First-principles data

formula; symmetry; functional; volume [Å^3/atom]; lab value
SnPb3; R3m, rhombohedral; DFT-PBEsol; 39.6; -
CrGa4; Im-3m, cubic; SCAN; 17.4; -
Ba2Au3; R-3m; DFT (LDA); 29.1; -
diamond cubic Si; Fd-3m; DFT (LDA); 19.8; volume = 20.02 Å³/atom (298 K, diffraction)
KCuTe; P-6m2, hexagonal; DFT-r2SCAN; 28.8; KCuTe (P63/mmc): volume = 28.57 Å³/atom (diffraction)
AuAgF6; R-3, rhombohedral; HISS; 18.1; -
Ba3As2O8; R-3m, rhombohedral; DFT-r2SCAN; 15.8; volume = 15.63 Å³/atom (diffraction)
Hg2Cd4SeTe5; P3m1; DFT-PBEsol; 33.3; -